{"formula": "GaB5N3Sb3", "sg": "C2", "case": "at 3 GPa", "xc": "PBE+D3(BJ)", "V/N [Å³ per atom]": 16.6}
{"formula": "K2TaNbO6", "sg": "P4/mmm", "xc": "PBEsol", "V/N [Å³ per atom]": 12.7}
{"formula": "AuSbTe2", "sg": "R3m", "case": "-4.5% biaxial strain in the (11-20) plane", "xc": "PBE", "V/N [Å³ per atom]": 26.7}
{"formula": "TlSe-type InGaSe2", "sg": "I4/mcm", "case": "+1.5% biaxial strain in the (110) plane", "xc": "LDA", "V/N [Å³ per atom]": 24.3}
{"formula": "WMoS3Se", "sg": "P3m1", "case": "+2% biaxial strain in the (0001) plane", "xc": "r²SCAN+D3(BJ)-ATM", "V/N [Å³ per atom]": 19.4}
{"formula": "B32 LiZn", "xc": "PET-OMAD-S (machine-learned potential)", "V/N [Å³ per atom]": 13.9, "lab value": "volume = 15.14 Å³/atom (diffraction)"}
{"formula": "SnPSe3", "sg": "P2_1/c", "case": "uniaxial [100] strain of -3%", "xc": "LDA", "V/N [Å³ per atom]": 23.4, "lab value": "unstrained SnPSe3 (P21/c): volume = 25.25 Å³/atom (diffraction)"}
{"formula": "Cd5S3Se2", "sg": "R3m", "case": "at p = 8 GPa", "xc": "PBEsol", "V/N [Å³ per atom]": 23.5}
{"formula": "ReFePdNi5", "sg": "P4/mmm", "xc": "MACE-MPA-0 (machine-learned potential)", "V/N [Å³ per atom]": 12.2}
{"formula": "tetragonal Ba122", "sg": "I4/mmm", "case": "under biaxial strain of -1% in the (001) plane", "xc": "PET-MAD-S 1.6 (machine-learned potential)", "V/N [Å³ per atom]": 19.4, "lab value": "unstrained BaFe2As2 (I4/mmm): volume = 20.43 Å³/atom (293 K, diffraction)"}
{"formula": "B2 MnRh", "xc": "PBEsol", "V/N [Å³ per atom]": 13.3, "lab value": "volume = 14.10 Å³/atom (diffraction)"}
{"formula": "Ti2VCN2", "sg": "P3m1", "xc": "PBE", "V/N [Å³ per atom]": 9.4}